| crystal | space group | system | theory | remark | calculated band gap E_g [eV] | experimental value |
|---|---|---|---|---|---|---|
| Cs2Pd3S4 | #69 | - | r2SCAN | - | 1.56 | - |
| Ga3AlP2As2 | #160 | (11-20)-oriented surface, 9.8 Å thick film | r2SCAN | - | 1.10 | - |
| As2S3 | #2 | two-dimensional crystal, 2L | PBE+D3(BJ) | - | 1.95 | bulk As2S3 (monoclinic alpha (orpiment), P21/c): band gap 2.7 eV (optical absorption) |
| Sb2SeTe2 | #6 | - | HSE06@PBE | doubtful: the gap is so narrow that the bands may be crossed or inverted | 0.07 | Sb2SeTe2 (alloy, R-3m): band gap 0.38 eV (4.2 K, infrared transmission) |
| LaTaO4 | #13 | (010)-oriented surface, 17.0 Å thick film | PBE0@PBE | - | 6.71 | - |
| wurtzite CdTe | P63mc | - | HSE06@PBE | - | 1.29 | CdTe (P63mc): band gap 1.47 eV (film, UV-Vis absorption) |
| MgSiN2 | #160 | (11-20)-oriented surface, 9.2 Å thick film | PBE+D3 | - | 1.57 | bulk MgSiN2 (Pna21): band gap 5.6 eV (X-ray emission and absorption) |
| CuAl2-type AgIn2 | - | (101)-oriented surface, 13.4 Å thick film | PW91 | - | 0.00 | bulk AgIn2 (C16, I4/mcm): band gap 0 eV (a metal, no gap) |
| beta-Si3N4 | #176 | (0001)-oriented surface, 7.3 Å thick film | PBEsol | - | 1.92 | bulk Si3N4 (amorphous): band gap 5.0 eV (298 K) |
| ordered In0.5Sc0.5N | #8 | (010)-oriented surface, 8.9 Å thick film | PBE0 | - | 2.93 | - |
| c-BN | - | (110)-oriented surface, 16.6 Å thick film | PBE | - | 2.52 | bulk BN (zincblende, F-43m): band gap 6.4 eV (300 K, indirect) |
| CsAg3Cl4 | #221 | - | PBEsol | - | 1.00 | - |
| ordered Sn0.25Ge0.75Te | #8 | - | r2SCAN | - | 0.57 | - |
| In4GaP5 | Cm | - | HSE03 | - | 0.98 | Ga0.2In0.8P (alloy, F-43m): band gap 1.54 eV (single crystal, 300 K, direct, absorption) |
| ordered NbAs0.75P0.25 | #5 | - | PBEsol | - | 0.00 | - |
| HfZrO4 | P21/m | - | RPBE | - | 4.41 | - |